Calculated properties

When unstrained WSe2 (P63/mmc) is measured, the smallest direct gap is 1.62 eV (spectroscopic ellipsometry). Calculations on 2H-tungsten diselenide (space group P6_3/mmc) (+2% biaxial strain in the (0001) plane, other dimensions held) with PBE+D3(BJ) yield a computed smallest valence-to-conduction band gap at the same k-point of 1.343 eV.